Calculated properties

## Al2Ga4As3Sb3 in #156
HSE06 results
theoretical electronic band gap: 0.54 eV

## SrZrSi2O7 in #5, +1% (001) biaxial strain
LDA results
theoretical electronic band gap: 4.55 eV

## In4AlGaP2Sb4 in #1
r2SCAN results
theoretical electronic band gap: 0.44 eV

## CrHfAs2 in #164
HSE06 results
theoretical electronic band gap: 0.00 eV

## LaZrZn2Sb2 in #164
HSE06 results
theoretical electronic band gap: 0.00 eV

## NbVO5 in #31
DSH results
theoretical electronic band gap: 4.33 eV

## Ti2VC3 in #164
WC results
theoretical electronic band gap: 0.00 eV

## Zr2GeTiO8 in #82, at the lattice parameters of Zr2GeSiO8
r2SCAN results
theoretical electronic band gap: 3.79 eV

## Co2GaBiO6 in #146
HSE06 results
remark: not the ground state
theoretical electronic band gap: 0.00 eV

## Nb3W2Mo in P2/m
N12 results
theoretical electronic band gap: 0.00 eV

## InGaBP3 in P63mc, -1% biaxial strain in the (0001) plane
HSE06 results
theoretical electronic band gap: 0.72 eV

## VGaF6 in R-3, on the lattice of NiGaF6
r2SCAN results
theoretical electronic band gap: 1.15 eV

## Ir4SeS3F4 in #160
HSE06+D3 results
theoretical electronic band gap: 2.50 eV

## Eu4Pt in P2/m
AM05+U results
theoretical electronic band gap: 0.00 eV

## La3Mg2Ga in #164
mBEEF results
theoretical electronic band gap: 0.00 eV

## half-Heusler NbIrSn
v2-sregTM results
theoretical electronic band gap: 0.75 eV

## Ti3IrAgIn3 in #174
r2SCAN results
theoretical electronic band gap: 0.00 eV

## ullmannite-type IrSbSe in #198
GW (G0W0 from r²SCAN) results
theoretical electronic band gap: 1.55 eV

## AlRhF6 in #148, ε_[1-100] = -1.5%, uniaxial
r2SCAN results
theoretical electronic band gap: 2.50 eV

## NbTi2C2N in #156
HSE06 results
theoretical electronic band gap: 0.00 eV

## Nb3W5 in #123
HSE06 results
theoretical electronic band gap: 0.00 eV

## KLaIn2I6 in #146
r²SCANh results
theoretical electronic band gap: 3.30 eV

## In4CN2O in #121
LDA results
theoretical electronic band gap: 0.00 eV

## silver aluminium diselenide in #156, ε_[1-100] = +1.5%, uniaxial
revTPSS results
theoretical electronic band gap: 1.08 eV
measured: unstrained AgAlSe2 (I-42d): band gap 2.55 eV

## pyrochlore Lu2V2O7 in #227, under 3 GPa pressure
HSE06 results
remark: doubtful
theoretical electronic band gap: 2.06 eV

## CaBi2ZrO6 in R3
HSE06 results
theoretical electronic band gap: 4.33 eV

## RbRhTe2 in #160
r2SCAN results
theoretical electronic band gap: 0.78 eV

## Ni4NbWAl6 in C2/m
HSE06 results
theoretical electronic band gap: 0.00 eV

## gallium mononitride, +1% (11-20) biaxial strain
HSE06 results
theoretical electronic band gap: 3.02 eV
measured: unstrained GaN (P63mc): band gap 3.39 eV (300 K)

## Cs2Au2HfSe3S in #1
ωB97X results
theoretical electronic band gap: 6.18 eV

## h-boron nitride
DD-RSH-CAM results
theoretical electronic band gap: 6.60 eV
measured: band gap 6.0 eV (hexagonal, direct)

## PtSeO4 in #82
HSE06 results
theoretical electronic band gap: 2.87 eV